DFT results

When Nb₅TaAs₃P₃ (space group Cm) is calculated with PET-OMat-S (machine-learned potential), the volume is 17 Å³ per atom.

When Ga₂TeSe (space group P6₃mc) is calculated with r²SCAN+rVV10, the theoretical smallest direct gap is 0.888 eV. When GaTe0.5Se0.5 (alloy, monoclinic, C2/m) is measured, the band gap is 1.8 eV (nanostructure, photoluminescence).

When the platinum aluminum lead iodide Pt₃AlPb₂I₂ (space group Imm2) is calculated with LDA, the volume is 25 Å³ per atom.

We ran r²SCAN on the lead zirconium titanium oxide Pb₃Zr₂TiO₉ (space group Pm) and found that its volume is 14 Å³ per atom.